How well do first-principles methods describe MoB-type WB?

Band gap
- calculated, LDA: 0.00 eV
- calculated, PBE: 0.00 eV
- calculated, r2SCAN+rVV10: 0.00 eV
- calculated, AM05: 0.00 eV
- calculated, PBEsol: 0.00 eV
- calculated, r2SCAN: 0.00 eV
- calculated, optB88-vdW: 0.00 eV
- calculated, MS1: 0.00 eV
- calculated, r2SCAN+SOC: 0.00 eV
- calculated, HSE06: 0.00 eV
- calculated, vdW-DF: 0.00 eV
- calculated, BEEF-vdW: 0.00 eV
- calculated, SG4: 0.00 eV
- calculated, rSCAN: 0.00 eV
- measured: 0 eV (a metal, no gap)

Lattice thermal conductivity at 300 K
- calculated, r2SCAN: 30 W/(m K)
- measured: 46.89 W/(m K) (thermal conductivity)

Cohesive energy
- calculated, r2SCAN: 7.46 eV/atom
- calculated, r2SCAN+rVV10: 7.74 eV/atom
- calculated, PBE: 7.69 eV/atom
- measured: 7.73 eV per atom (tetragonal, atomization energy from thermochemical data at 298 K)

Bulk modulus
- calculated, BLYP: 312 GPa
- calculated, PBEsol: 362 GPa
- calculated, PBE+D3: 361 GPa
- calculated, revPBE+D3: 369 GPa
- calculated, HSE06: 372.5 GPa
- calculated, LDA: 376 GPa
- calculated, vdW-DF-cx: 356 GPa
- calculated, revPBE: 335 GPa
- calculated, r2SCAN+D4: 369 GPa
- calculated, PBEsol, Reuss's bound at 300 K, on the crystal relaxed again in that: 350 GPa
- calculated, PBE: 343 GPa
- calculated, PBE0: 375 GPa
- calculated, RPA, on the r2SCAN structure: 359 GPa
- calculated, r2SCAN: 362 GPa
- measured: 381 GPa (powder, radial X-ray diffraction in a diamond anvil cell to 36 GPa)

Volume
- calculated, HSEsol: 10.13 Å³/atom
- calculated, PET-MAD-S 1.6 (machine-learned potential): 10.35 Å³/atom
- calculated, BEEF-vdW: 10.49 Å³/atom
- calculated, vdW-DF-cx: 10.34 Å³/atom
- calculated, optPBE-vdW: 10.6 Å³/atom
- calculated, PBEsol, at 300 K with vibrations, on the crystal relaxed again in that: 10.34 Å³/atom
- calculated, PBE0: 10.27 Å³/atom
- calculated, MACE-MPA-0 (machine-learned potential): 10.47 Å³/atom
- calculated, PBE+D3: 10.25 Å³/atom
- calculated, SCAN: 10.22 Å³/atom
- calculated, r2SCAN: 10.34 Å³/atom
- calculated, HSE06: 10.27 Å³/atom
- calculated, PBEsol: 10.28 Å³/atom
- calculated, LDA: 10.08 Å³/atom
- measured: 10.27 Å³/atom (diffraction)

Thermal expansion at 300 K
- calculated, PET-OMAD-S (machine-learned potential): 7.317 10⁻⁶/K
- calculated, r2SCAN: 5.4 10⁻⁶/K
- calculated, PBEsol: 5.443 10⁻⁶/K
- measured: 6.9 10⁻⁶/K (ceramic)

Formation energy
- calculated, PBEsol: -0.428 eV/atom
- calculated, vdW-DF3-opt2: -0.367 eV/atom
- calculated, PBE0: -0.387 eV/atom
- calculated, r2SCAN: -0.379 eV/atom
- calculated, r2SCAN+rVV10: -0.391 eV/atom
- calculated, r2SCAN+D4: -0.407 eV/atom
- calculated, PBE+D3: -0.427 eV/atom
- calculated, r2SCAN0: -0.396 eV/atom
- calculated, HSE06: -0.391 eV/atom
- calculated, revPBE+D3: -0.475 eV/atom
- calculated, optPBE-vdW: -0.311 eV/atom
- calculated, MS2: -0.29 eV/atom
- calculated, PBE: -0.373 eV/atom
- calculated, LDA: -0.423 eV/atom
- measured: -17 kcal/mol, or -0.369 eV/atom (formation enthalpy, 298 K)
- measured: -71.1 kJ/mol, or -0.368 eV/atom (formation enthalpy, tetragonal, 298 K)
- measured: -63 kJ/mol, or -0.326 eV/atom (formation enthalpy, α, tetragonal Bg α-MoB-type, 298 K)
- measured: -66.1 kJ/mol, or -0.343 eV/atom (formation enthalpy, tetragonal, 298 K)

Lattice constant a
- calculated, revPBE+D3: 3.106 Å
- calculated, HSEsol: 3.107 Å
- calculated, r2SCAN0: 3.113 Å
- calculated, RPBE: 3.156 Å
- calculated, r2SCAN+D4: 3.122 Å
- calculated, PBEsol: 3.12 Å
- calculated, PBE0: 3.122 Å
- calculated, r2SCAN: 3.132 Å
- calculated, LDA: 3.101 Å
- calculated, PBE: 3.143 Å
- calculated, vdW-DF3-opt2: 3.133 Å
- calculated, vdW-DF2: 3.186 Å
- calculated, HSE06: 3.121 Å
- calculated, BEEF-vdW: 3.144 Å
- measured: 3.115 Å (α-MoB type, tetragonal)
- measured: 3.1 Å (tetragonal)
- measured: 3.116 Å
- measured: 3.097 Å (B_g (MoB type))